DFT results

r2SCANh gives K2HgSnSe4 (I-42m) a calculated bandgap of 2.52 eV. Experimentally, K2HgSnSe4 (tetragonal) has a band gap of 2.01 eV.
mTASK predicts that Cu₂Bi₂O₂SSe (P4mm) (-2.4% uniaxial strain along [001]) has a calculated bandgap of 1.13 eV. As measured, unstrained BiCuOS0.5Se0.5 (alloy, P4/nmm) has a band gap of 0.89 eV (infrared diffuse reflectance).
r²SCAN predicts that YBr2Cl (P1) (on the lattice of ScBr2Cl) has a calculated bandgap of 3.95 eV.
r2SCAN0 gives InGa3Sb4 (Amm2) a calculated bandgap of 1.17 eV. In experiments on Ga0.75In0.25Sb (alloy, F-43m), the band gap is 0.5 eV (polycrystal, 300 K, electrical and optical).
HSE03 gives In₂Ga₂N₃As (Pmm2) (+3.6% biaxial strain in the (010) plane, other dimensions held) a calculated bandgap of 0.00 eV.
r2SCAN+SOC gives Cs₂Na₃H₅ (C2/m) a calculated bandgap of 3.35 eV.
HSE03 predicts that TiIrSi₂ (Pmc2₁) has a calculated bandgap of 0.00 eV.
HSE12s predicts that Ba₂Au₄AlGaGe₂ (C222) has a calculated bandgap of 0.00 eV.
r²SCAN gives Al₂Ag₂Se₃S (Cm) (at 2 GPa) a calculated bandgap of 1.50 eV.
PBEsol+DMFT predicts that TaTiGe₂Si₂ (C2) (on the lattice of ZrTiGe2Si2) has a calculated bandgap of 0.00 eV.
HISS gives Co₂PtNi (I4/mmm) (-3% biaxial strain in the (100) plane) a calculated bandgap of 0.00 eV.
HSE03 predicts that Ag₂GeS₃ (Cc) (+1% biaxial strain in the (010) plane) has a calculated bandgap of 1.36 eV. In the lab, unstrained Ag2GeS3 (Cmc21) shows a band gap of 2.04 eV (powder, UV-vis diffuse reflectance).